First-principles data

When zinc-blende BP (F-43m) (-4.5% biaxial strain in the (111) plane, other dimensions held) is calculated with PBEsol, the computed smallest direct gap is 2.720 eV. In the lab, BP (F-43m) shows a smallest direct gap of 4.25 eV (film, photo- and electroreflectance).

When CuAl₅ (No. 59) (under 3 GPa pressure) is calculated with PBEsol, the computed band gap is 0.00 eV.

We ran RPBE on RuPdGe2 (Pmn21) and found that its volume is 15.9 Å³/atom.

We ran r²SCAN+rVV10 on PbBeS2 (I4/mcm) (remark: without LO-TO splitting) and found that its highest zone-center phonon is 491 cm-1.